Al3InAsSb3 (Cm); rSCAN (remark: doubtful: it includes the strain energy of another functional's geometry); E<sub>form</sub>: -0.33 eV/atom
Mg2LaTaO6 (R-3); r²SCAN (remark: doubtful); electron band mass: 1.26 m_0
tetragonal Sc<sub>6</sub>Co<sub>2</sub>NiPt<sub>3</sub> (I4mm); HISS; DOS near E<sub>F</sub> (about ±0.4 eV): 0.357 states/eV per atom; spin polarisation in the vicinity of the Fermi level: 30.04 %; largest local magnetic moment (spin contribution): 1.689 Bohr magnetons
orthorhombic KRbPdH<sub>2</sub> (Cmcm); HSE (remark: doubtful: it includes the strain energy of another functional's geometry); energy of mixing ΔE<sub>mix</sub> (reference states: Rb<sub>2</sub>PdH<sub>2</sub> and K<sub>2</sub>PdH<sub>2</sub>, both in space group I4/mmm): 4.103 meV atom⁻¹
tetragonal Ba<sub>2</sub>TlSbO<sub>6</sub> (I4/m), at 12 GPa; GGA-PBEsol (remark: without LO-TO splitting); maximum zone-center phonon frequency (no LO-TO splitting): 762 cm-1
monoclinic SrZrP<sub>2</sub>O<sub>8</sub> (C2/m); MACE-MPA-0+D3(BJ) (machine-learned potential) (remark: without LO-TO splitting); maximum zone-center phonon frequency (no LO-TO splitting): 1146 cm-1
Cd5ZnSe4Te2 (P3m1); PET-OMat-S (machine-learned potential); atomic volume: 30.9 Å3/atom
tetragonal ordered Cd<sub>0.25</sub>Zn<sub>0.75</sub>Se (P-4m2), (110)-plane biaxial strain: -1.5%; HSE (remark: without LO-TO splitting); maximum zone-center phonon frequency (no LO-TO splitting): 232 cm-1
chalcopyrite copper gallium diselenide (I-42d), (100)-plane biaxial strain: +1%; HSE; atomic volume: 22.4 Å3/atom [observed: unstrained CuGaSe2 (I-42d): volume 21.76 Å³/atom (293 K, diffraction)]
tetragonal SiS2 (I-42d), -1.6% biaxial strain in the (001) plane; MS-PBEl; E<sub>strain</sub>: 1.199 meV atom⁻¹; ⟨σ<sub>∥</sub>⟩ (tension positive): -0.452 GPa
hexagonal Ti<sub>4</sub>CdC<sub>2</sub>P (P-6m2); PET-OMat-S (machine-learned potential); lowest zone-center optical phonon frequency (negative if imaginary): 67.35 cm-1
Cu4TiTe4 (I-42m), -0.75% uniaxial strain along [110]; GLLB-SC; theoretical minimum direct energy gap: 1.796 eV